| compound | space group | case | theory | remark | result | experiment |
|---|---|---|---|---|---|---|
| Sc₅Ti₃N₈ | R3̄m, rhombohedral | - | DFT (PBEsol) | - | electrical resistivity due to phonon scattering at room temperature along the least resistive direction 12.92 μΩ·cm; maximum-to-minimum directional resistivity ratio 1.04; phonon contribution to the electrical resistivity at 77 K (Ziman formula) 0.55 μΩ·cm; phonon-limited (1/ρ)(dρ/dT) at room temperature 0.503 % per K; Drude relaxation time at room temperature 12.8 fs; Drude plasma frequency ωp from PBEsol 5.39 eV | - |
| Sr₄Cu₂O₇ | P2₁/c, monoclinic | - | DFT (r2SCAN) | - | G 61 GPa; Young's modulus (Y) 153 GPa | - |
| Ge₂Te₃ | C2/m, monoclinic | - | evGW0 from r²SCAN | - | Eg^dir (evGW₀) 2.02 eV | - |
| D022 NbAl3 | I4/mmm | - | r²SCAN, from the Fermi surface | - | ⟨ħω_p⟩ 1.62 eV | - |
| ordered MgSnSb₀.₅P₁.₅ | C2, monoclinic | - | r²SCAN+rVV10 | - | calculated Eg 1.23 eV | - |
| nadorite (PbSbO₂Cl) | - | - | r²SCAN+rVV10 | - | G 29 GPa; Young's modulus (Y) 75 GPa | - |
| Zr4TaC4 | I4/m | - | r²SCAN+rVV10 | - | calculated Eg 0.00 eV | - |
| CaLaAl₃O₇ | P2₁, monoclinic | - | hybrid DFT (HSE06) | - | calculated minimum direct energy gap 6.18 eV; bandgap calculated with spin–orbit coupling (SOC) 6.01 eV; ρ_calc 3.93 g/cm^3; E_hull (compound itself excluded from the hull) -4 meV atom⁻¹ | - |
| Mo4O11 | Pc | - | r²SCAN+U | - | cell volume per atom 15.4 Å³ per atom | Mo4O11 (Pna21): volume = 15.03 Å³/atom (diffraction) |
| Li₁₁ZrSb₅ | Cm, monoclinic | - | hybrid DFT (HSE06) | - | calculated Eg 0.80 eV | - |
| CaCu₂O₄ | I4₁/a, tetragonal | - | r²SCAN+rVV10 | - | ρ_calc 5.09 g/cm^3; E_hull (compound itself excluded from the hull) -86 meV atom⁻¹; atomisation energy per atom 4.68 eV per atom | - |
| Pr2NdSi4 | Immm | - | r²SCAN, from the optical spectrum | - | free-carrier plasma energy 3.03 eV | - |
| Cd2Sn2Sb3P | C2 | - | HSEsol | - | calculated Eg 0.38 eV | - |
| LiBeP | P4/nmm, tetragonal | - | DFT (r2SCAN) | - | incompressibility 64 GPa | - |
| V₄AlSn | Cmmm, orthorhombic | - | DFT-LDA | - | magnetization M 0.00 Bohr magnetons per atom | - |
| Y2Ni3Ir | R-3m | (01-15) surface, no spin | DFT (PBEsol) | - | specific surface energy 1.86 J/m^2 | - |
| SrV₂O₅ | Pmmn, orthorhombic | - | DFT (r2SCAN) | - | phonon mean-free-path at a normalised accumulated thermal conductivity of 0.5 at room temperature (Peierls–Boltzmann equation, r²SCAN) 27.4 nm; four-phonon contribution to the total scattering rate of heat-carrying phonons at room temperature (BTE, r2SCAN) 5.4 % | - |
| Cu₃TaTe₂Se₂ | Cmm2, orthorhombic | - | DFT (r2SCAN) | - | cell volume per atom 24.6 Å³ per atom | - |
| Mg₃₀MnVO₃₂ | P4/mmm, tetragonal | - | r²SCAN+U | the magnetic order is undecided | magnetization M 0.03 Bohr magnetons per atom | - |
| chalcopyrite zinc silicon arsenide | I4̄2d, tetragonal | temperature: 600, bands: hse06, carriers: holes, doping: 19 | r²SCAN's bands fitted to HSE06's (without spin-orbit coupling) | - | HSE06 energy gap Eg of the underlying band structure 1.77 eV | - |
| VNiP | Pnma, orthorhombic | (100) surface | DFT (r2SCAN) | - | work function φ 3.59 eV | - |
| PrAl₂Si₂ | P3̄m1, trigonal | (0001) surface | r²SCAN+rVV10 | - | specific surface energy 1.03 J/m^2 | - |
| La₃TiO | Pm3̄m, cubic | gap: HSE06, wavelength: 193, period: 100, width: 30, height: 150 | Meep, on PBEsol | - | WGP extinction ratio at 193 nm 8.0 dB; pass-axis transmittance of the wire grid at 193 nm 21 % | - |
| brookite TiO2 | Pbca | - | r²SCANh | without LO-TO splitting | maximum zone-center phonon frequency (no LO-TO splitting) 879 cm⁻¹ | TiO2 (P42/mnm): highest zone-centre phonon = 828 cm⁻¹ (300 K, polarised Raman) |
| LiYW₂O₈ (lithium yttrium tungstate) | P2/c, monoclinic | - | hybrid DFT (HSE06) | - | a-axis lattice thermal conductivity at room temperature (BTE, HSE06) 2.94 W/mK; HSE06 phonon thermal conductivity in the b direction at room temperature from Boltzmann transport theory 1.46 W/mK; phonon thermal conductivity along c at room temperature from Boltzmann transport calculations with the HSE06 hybrid functional 2.24 W/mK; phonon mean free path at 50% cumulative lattice thermal conductivity at room temperature (BTE, HSE06) 8.4 nm; mean phonon thermal conductivity κph at room temperature for isotopically pure material (Boltzmann transport, HSE06) 2.19 W/mK; Γ_4ph/Γ_total of heat-carrying modes (300 K, BTE, HSE06) 6.9 % | - |
| Rb2Zn3S4 | Ibam | - | Boltzmann equation in r²SCAN | - | relative coherence contribution to the lattice thermal conductivity at room temperature (BTE, r2SCAN) 12.83 %; lattice thermal conductivity anisotropy ratio κ_max/κ_min at room temperature (BTE, r2SCAN) 1.70; lowest directional κL at room temperature (r2SCAN, phonon BTE) 1.06 W/mK; average phonon broadening relative to mode frequency at room temperature from the BTE with the r2SCAN functional 3.21 %; average lattice thermal conductivity at room temperature from the Boltzmann transport equation with r2SCAN 1.47 W/mK; average lattice thermal conductivity at room temperature for a grain size of 20 nm (r2SCAN) 0.883 W/mK | - |
| Gd₃MgO | Pm3̄m, cubic | - | time-dependent r²SCAN | - | main peak position of the TDDFT energy-loss function 13.4 eV | - |
| MgB₂O₄ (magnesium metaborate) | C2/c, monoclinic | - | hybrid DFT (HSE06) | - | calculated Eg 8.87 eV | - |
| Sb₃AsTe₆ | P2₁/m, monoclinic | - | r²SCAN+D4 | - | ρ_calc 5.90 g/cm^3; E_hull (compound itself excluded from the hull) 43 meV atom⁻¹ | - |
| Ti₈ON₄ | P4̄m2, tetragonal | - | phonons alone in r²SCAN, at 300 K | - | electronic mean free path ℓ at room temperature from r²SCAN, with any spin–orbit coupling correction included 2.5 nm; phonon-limited electrical resistivity at room temperature 85.75 μΩ·cm | - |
| Sr2F5 | R3m | - | hybrid DFT (HSE06) | - | calculated minimum direct energy gap 2.56 eV | - |
| Pa3Au4Zn2 | C2/m | (100) surface | r²SCAN+rVV10 | - | work function φ 3.62 eV | - |